Calculated properties

Formula & Space group & Case & Theory & Remark & Result & expt. \\
\hline
orthorhombic Al$_{2}$SiO$_{5}$ & Cmcm & - & DFT-r2SCAN & - & lattice parameter along the a axis 3.530 Å; b lattice parameter 9.182 Å; c-axis lattice parameter 9.083 Å; ρ 3.656 g/cm^3; average nearest-neighbor distance ⟨d$_{NN}$⟩ 1.774 Å; average distance between Al and its 6 nearest neighbours 1.918 Å & Al2SiO5 (andalusite, Pnnm): density 3.17 g/cm³ (single crystal) \\
cubic SrGd$_{2}$O$_{4}$ & Fd$\bar{3}$m & - & HISS & - & computed widest gap in the density of states around E$_{F}$ 5.606 eV; computed HOMO-LUMO gap 5.606 eV; highest spin moment of any atom 6.931 Bohr magnetons & SrGd2O4 (Pnma): ordered moment 6.8 μB (for Gd, 1.6 K, powder neutron diffraction) \\
rhombohedral CoNi$_{2}$Al$_{2}$ & R$\bar{3}$m & - & DFT-HSE06 & - & total magnetic moment per atom 0.31 Bohr magnetons per atom & - \\
Ba6Ni5O15 & R32 & As substituting for Ni (site 2 of 3), 1 in 5 & r²SCAN+rVV10 & doubtful: it includes the strain energy of another functional's geometry & energy of substitution -1.78 eV & - \\
LaNiGa3 & I-4m2 & (100) surface, 6.3 Å film & DFT-PBEsol & doubtful & mean density of states in a window of roughly ±0.2 eV centred on E$_{F}$ 0.600 states/eV per atom & - \\
cubic CaF$_{2}$ & Fm$\bar{3}$m & Nb dopant on a Ca site (Nb$_{\mathrm{Ca}}$), doped with 12.5% niobium & DFT-HSE06 & - & computed widest gap in the density of states around E$_{F}$ 6.731 eV & undoped CaF2 (fluorite, Fm-3m): band gap 12.0 eV \\
LuAlHF5 & I4mm & - & PBEsol+D3(BJ) & - & mean atomic volume 14.9 Å³ per atom & - \\
trigonal Zn$_{4}$S$_{2}$SeTe & P3m1 & I dopant on a Te site (I$_{\mathrm{Te}}$) (site 1 of 2), 1 out of 8 & DFT-HSE06 & doubtful: it includes the strain energy of another functional's geometry & energy of substitution 1.43 eV & - \\
Rb2CuCl2Br2 & Cmce & (001) surface, 3.6 Å film & DFT-HSE06 & - & ionisation energy 6.84 eV & - \\
tetragonal Na$_{2}$CdTiO$_{4}$ & I$\bar{4}$ & (100) slab, 7.6 Å thick layer & r²SCAN+D3(BJ)-ATM & - & ionisation energy 5.80 eV & - \\
orthorhombic Rb$_{3}$TaS$_{2}$Se$_{2}$ & Fmm2 & - & DFT-r2SCAN & - & mean atomic volume 34.8 Å³ per atom & - \\
Y2Ni2Sn & P4/mbm & (100) surface, 10.9 Å film & WC & doubtful: it includes the strain energy of another functional's geometry & γ$_{surf}$ 1.62 J/m^2 & - \\
tetragonal YNbSn & P4/nmm & - & r²SCAN+rVV10 & - & mean density of states in a window of roughly ±0.2 eV centred on E$_{F}$ 0.959 states/eV per atom & - \\
hexagonal Zr$_{6}$AlAs$_{2}$ & P$\bar{6}$2m & - & HISS & - & mean atomic volume 20.1 Å³ per atom & - \\
monoclinic Sn$_{2}$PtS$_{6}$ & C2/m & Cl dopant on a S site (Cl$_{\mathrm{S}}$) (next to 1 Pt and 2 Sn), 1 out of 18 & MS2 & - & computed widest gap in the density of states around E$_{F}$ 1.262 eV; computed HOMO-LUMO gap 0.000 eV & - \\
orthorhombic TaV$_{2}$Si$_{6}$ & C222 & - & PET-OMAD-S (machine-learned potential) & without LO-TO splitting & maximum zone-center phonon frequency (no LO-TO splitting) 431 1/cm & - \\
Cs4RhO4 & C2/m & - & M06-SX & - & strong-absorption onset (α = 10 μm⁻¹) 3.698 eV; reflectivity R(λ = 589 nm) 11.24 %; optical constant n at 589 nm 2.009; k at 589 nm 0.000; optical constant n at 193 nm 2.049; k at 193 nm 0.319 & - \\
CsO2Cl & Cmcm & (100) surface, 12.9 Å film & DFT-PBEsol & - & γ$_{surf}$ 0.19 J/m^2 & - \\
tetragonal CsBr$_{2}$ & I4/mmm & - & DFT-PBEsol & - & ΔE$_{f}$ -1.41 eV/atom & - \\
triclinic TiSn$_{3}$S$_{5}$Se$_{3}$ & P1 & - & HSE06+D3(BJ) & - & mean density of states in a window of roughly ±0.4 eV centred on E$_{F}$ 0.078 states/eV per atom & - \\
cubic PuB$_{12}$ & Fm$\bar{3}$m & (001) slab, 7.4 Å thick layer & DFT-HSE06 & - & total magnetic moment per atom 0.49 Bohr magnetons per atom & - \\
orthorhombic FrHPo & Amm2 & - & SCAN & doubtful: it includes the strain energy of another functional's geometry & ΔE$_{f}$ -0.51 eV/atom & - \\
HfZrSn2S8 & P2/m & neutral Sn vacancy (site 2 of 2), 24-atom cell, from the pure elements & vdW-DF-C09 & doubtful: it includes the strain energy of another functional's geometry & formation enthalpy 4.50 eV & - \\
MgCdSeTe & R3m & (11-20) surface, 6.6 Å film & DFT-HSE06 & - & conduction band minimum below the vacuum level 3.31 eV & - \\